Computed values

ramsdellite TiO2 by DFT (r2SCAN) -> lattice parameter along the a axis 9.403 Å, b-axis lattice constant 2.960 Å, unit-cell parameter c 4.887 Å, theoretical density 3.901 g/cm^3, mean NN distance 1.878 Å [experiment: a = 9.459, b = 2.958, c = 4.902 Å (diffraction, on the paper's own axes), density 3.87 g/cm³ (TiO2-R (ramsdellite))]